Simulation summary

Lu1 O8 Ta2 Y1 in P2 | SevenNet-l3i5 (machine-learned potential) | formation energy: -3.27 eV per atom
ZrSeTe in P-3m1 | PBE+D3(BJ) | formation energy: -1.12 eV per atom
demicheleite-(I) (BiSI) in Pnma | r2SCAN | formation energy: -0.56 eV per atom [lab value: formation enthalpy = -121.7 kJ/mol (powder, 298 K, EMF of concentration cells)]
La1 Nb2 O8 Sc1 in I-4 | MACE-MPA-0 (machine-learned potential) | formation energy: -3.16 eV per atom
Pt1 Se1 Te1 in P3m1 | PET-MAD-S 1.6 (machine-learned potential) (remark: doubtful: it includes the strain energy of another functional's geometry) | formation energy: -0.43 eV per atom
Si3CGe2 in Imm2 | LDA (remark: doubtful: it includes the strain energy of another functional's geometry) | formation energy: 0.15 eV per atom
layered hexagonal aluminum nitride in P6$_{3}$/mmc | MACE-MPA-0 (machine-learned potential) | formation energy: -1.34 eV per atom [lab value: AlN (P63mc): formation enthalpy = -318 kJ/mol (298.15 K)]
Cd2SiO4 in Pbam | PBEsol+D3 (remark: doubtful: it includes the strain energy of another functional's geometry) | formation energy: -1.83 eV per atom